Computed values

compound; space group; system; theory; remark; result; experiment
BaAg2ZrTe4; Cmm2; -; DFT (r2SCAN); -; conduction-band effective mass 0.60 m_0; -
FePd3B4; Pm; -; DFT-PBEsol; -; "ρ_calc 9.078 g/cm³; mean nearest-neighbour distance 1.996 Å; lattice parameter a 4.190 Å; b-axis length 3.077 Å; lattice parameter c 6.168 Å; ∠(a, c) of the conventional cell 105.8 °"; -
GeBiInTe4; -; two-dimensional (2D) nanosheet, biaxial in-plane strain ε = -0.5%; DFT-PBE; doubtful: the k-points may have missed a band edge, or a crossing of bands; harmonic mean of the directional hole effective masses 0.290 m_0; -
B1 magnesium telluride; -; (001) plane strained biaxially by +1%; WC; -; V/N 26.3 A^3/atom; unstrained MgTe (P63mc): volume = 32.42 Å³/atom (diffraction)